DFT results

Crystal, Space group, System, Functional, Remark, Result, observed
cubic TbB6(111) slab, "Pm-3m, cubic", 7.1 Å film, HSE06, -, theoretical E_gap 0.00 eV, -
MgGeO3 ilmenite, -, "substitutional ruthenium impurity at the magnesium site, 1 in 8", HSE06, -, theoretical max. energy gap near EF 2.977 eV; theoretical occupied-unoccupied gap 2.977 eV, "undoped MgGeO3 (Pbca): optical gap 5.68 eV (polycrystal, 295 K, diffuse reflectance)"
Hf5ZrTi2N4, P1, "F substituting for N (next to 3 Hf, 2 Ti and 1 Zr), 1 in 12", r2SCAN+D3(BJ), -, DOS near EF (about ±0.4 eV) 0.437 states/eV per atom, -
beta-Y2Si2O7, "C2/m, monoclinic", "substitutional molybdenum impurity at the yttrium site, 1 in 6", PBEsol, -, ΔE_sub 6.80 eV, -
hexagonal CsZnAs, "P-6m2, hexagonal", -, PET-OMat-S (machine-learned potential), -, formation enthalpy -0.43 eV atom⁻¹, -
trigonal Cu8In3Sn, "P3m1, trigonal", "neutral vacant copper site (site 3 of 4), 36-atom cell", HSE06, -, DOS near EF (about ±0.4 eV) 0.223 states/eV per atom, -
monoclinic Cd3Zn3S4Te2, "Cm, monoclinic", "neutral cadmium-on-tellurium antisite (next to 1 Cd and 3 Zn), 36-atom cell, from the pure elements", SevenNet-l3i5+D3(BJ) (machine-learned potential), -, defect formation enthalpy ΔHf 1.87 eV, -
LaY5Sb6, C2/m, -, PET-MAD-S 1.6 (machine-learned potential), without LO-TO splitting, top zone-centre optical mode 161 cm-1, -
monoclinic Ir2Al8Ge, "C2/m, monoclinic", "substitutional tin impurity at the aluminum site (15-fold site), 6.25% Sn", mBEEF, -, DOS near EF (about ±0.4 eV) 0.220 states/eV per atom, -
B2 NpAs, -, -, r2SCAN, -, DOS near EF (about ±0.2 eV) 1.065 states/eV per atom; average Fermi velocity 3.715 10⁵ m/s; spin polarisation in the vicinity of the Fermi level 87.32 %; largest single-site spin moment (m_max) 3.897 μ_B, "NpAs (NaCl type, Fm-3m): ordered moment 2.5 μB (for Np)"
rhombohedral ZrS2, "R-3m, rhombohedral", "atomically thin sheet, 4 layers", r2SCAN+D3(BJ)-ATM, -, theoretical Eg^dir 1.965 eV, -
ordered NiSe0.5S1.5, -, "neutral vacant nickel site (next to 6 S) in a sheet, 36-atom cell", HSEsol, -, theoretical max. energy gap near EF 0.706 eV; theoretical occupied-unoccupied gap 0.706 eV, -
rhombohedral Sr2CuO2At, "R-3m, rhombohedral", "neutral vacant astatine site, 42-atom cell", r2SCAN, -, theoretical max. energy gap near EF 1.954 eV; theoretical occupied-unoccupied gap 0.184 eV, -
monoclinic SiO2, "C2/m, monoclinic", "substitutional lithium impurity at the silicon site (site 1 of 2), 1 in 12", SevenNet-0 (machine-learned potential), -, ΔE_sub 9.31 eV, -
tetragonal YFe4Si2, "P4_2/mnm, tetragonal", -, r2SCAN, doubtful: it relaxed to a cell whose proportions differ from the given one's by over 8%, formation enthalpy -0.37 eV atom⁻¹, -
tetragonal V2PdCu, "P4/mmm, tetragonal", "substitutional zinc impurity at the copper site, 1 in 8", PBEsol, -, ΔE_sub -0.21 eV, -